YWN₃(010) surface (Ama2), 14.5 Å thick film by DFT-HSE06 -> calculated E_g 2.6 eV
Y₆MoO₁₂ (R-3), P_O center (next to 4 Y), 1 of 36 replaced by r²SCAN0 (remark: doubtful) -> calculated widest band gap in the vicinity of the Fermi level 1.925 eV
Ag₂GaS₃(010) surface (Cc), 17.9 Å thick film by DFT-PBEsol -> calculated E_g 0.0 eV
Ru₆NiAl₇ (R-3), Sn_Al center (next to 2 Ni and 6 Ru), 1 of 14 replaced by LAK (remark: doubtful: it includes the strain energy of another functional's geometry) -> ΔE_sub 1.5 eV
K3ReH6 (Fm-3m) by PBEsol+SOC -> largest local magnetic moment (spin contribution) 1.654 μB, largest magnitude of the atomic orbital moment μ_L 0.519 μB
Ti₆PdSn (Pm-3), V_Ti⁰ center, 32-atom host supercell by r²SCAN+D3(BJ)-ATM+SOC -> near-Fermi-level density of states (DOS, window half-width ≈ 0.4 eV) 1.200 states/eV per atom
Cu4CrSe4 (I-42m), Mo substituting for Cr, 1 in 4 by DFT-r2SCAN -> near-Fermi-level density of states (DOS, window half-width ≈ 0.4 eV) 0.370 states/eV per atom, spin polarization near the Fermi level 81.54 %, net spin magnetisation per cell 7.998 μB, largest local magnetic moment (spin contribution) 3.177 μB
LiCaSb (Pnma), Mg substituting for Li, 1 in 8 by DFT-HSE06 (remark: doubtful: it includes the strain energy of another functional's geometry) -> ΔE_sub 1.4 eV
CaAgCu₄ (F-43m), Cu_Ag⁰ center, 24-atom supercell, elemental reference states by DFT-HSE06 (remark: doubtful: it includes the strain energy of another functional's geometry) -> formation energy 0.3 eV
CrAsTe(100) surface (Pca2₁), 9.4 Å thick film by DFT (LDA) -> IP 5.0 eV
Au12CuIn3 (P4/mmm), Ga substituting for In (site 1 of 2), 1 in 6 by DFT-r2SCAN -> a 4.154 Å, lattice constant c 16.39 Å, average distance from the impurity site to the 12 nearest atoms 2.916 Å, relative change in volume per atom -0.827 %
Zr₂PtNi₂(100) surface (P4/mbm), 3.4 Å thick film by DFT-PBEsol -> γ_surf 2.3 J/m2
Ti₂PtAl₃ (P6₃/mmc) by MACE-MPA-0 (machine-learned potential) -> VRH shear modulus G 67.34 GPa, E_VRH 170.9 GPa, single-crystal elastic constant C11 210.6 GPa, single-crystal elastic constant C12 63.09 GPa, single-crystal elastic constant C13 88.55 GPa, single-crystal elastic constant C33 211.0 GPa
PtPS (P2₁3), Br_S center, 1 of 16 replaced by DFT (LDA) (remark: doubtful: it includes the strain energy of another functional's geometry) -> ΔE_sub 1.5 eV
Pd₂BiTe₃ (P-3m1), I_Te center, 1 of 18 replaced by TM (remark: doubtful: it includes the strain energy of another functional's geometry) -> ΔE_sub 0.3 eV
V₅Cr₄ (I4/mmm) by r²SCAN+rVV10 -> near-Fermi-level density of states (DOS, window half-width ≈ 0.2 eV) 0.956 states/eV per atom
MgCd₅Te₆ (P2), Mgᵢ⁰ center, 24-atom host supercell by DFT-PBEsol (remark: doubtful) -> net spin magnetisation per cell 0.233 μB, largest local magnetic moment (spin contribution) 0.038 μB
VTaO₄(001) surface (P2₁/c), 10.0 Å thick film by DFT-PBEsol -> work function Φ 4.3 eV
VGa3 (I4/mmm), Al substituting for Ga (site 2 of 2), 1 in 27 by DFT-PBEsol -> ΔE_sub -0.2 eV
V2MoMn (F-43m), (110) surface, 10.4 Å film by N12 -> work function Φ 4.3 eV
CoNiCu4 (P3m1), (11-20) surface, 6.2 Å film by DFT-PBEsol -> calculated E_g 0.0 eV
RbGdTe4 (P4/nbm), (100) surface, 6.8 Å film by DFT-PBEsol -> IP 4.8 eV
ScRu₂Bi(110) surface (Fm-3m), 9.1 Å thick film by HSE12s+SOC -> calculated E_g 0.0 eV
SnPb₂Ge₂Si (Cm) by r²SCAN+rVV10 -> calculated E_g 0.0 eV
Li3TaO4 (P2/c), Pt substituting for Li (site 3 of 3), 1 in 12 by DD-RSH-CAM (remark: doubtful) -> calculated widest band gap in the vicinity of the Fermi level 4.055 eV [experiment: undoped Li3TaO4 (alloy, Fm-3m): band gap = 4.65 eV]
RuPt₄Pd (P4/mmm) by DFT-r2SCAN -> a 2.748 Å, lattice constant c 11.84 Å, crystal density 18.36 g/cm3, nearest-neighbor distance averaged over all atoms 2.722 Å, closest atom–atom distance 2.696 Å
GaAl₃B₄CN₇ (P1), intermediate pair by HISS (remark: doubtful: it includes the strain energy of another functional's geometry) -> pair binding energy (negative = bound) -4.864 eV
MgYCu₂ (Fm-3m), Sc_Y center, 1 of 8 replaced by DFT-r2SCAN -> near-Fermi-level density of states (DOS, window half-width ≈ 0.4 eV) 0.621 states/eV per atom
NaCl-type NpTe(110) surface, 10.8 Å thick film by DFT-r2SCAN -> spin polarization near the Fermi level 61.66 %, largest local magnetic moment (spin contribution) 4.365 μB
Rb₂CuAuCl₂Br₄ (I4/mmm) by r²SCAN+SOC -> calculated E_g 0.5 eV
KTaO₃ (Pm-3m) by DFT-PBEsol -> ΔE_f -2.8 eV per atom [experiment: formation enthalpy = -1408 kJ/mol (perovskite, powder, calorimetry)]
GaAl₂As₃(10-10) surface (P6₃mc), 10.4 Å thick film by DFT (LDA) -> IP 5.4 eV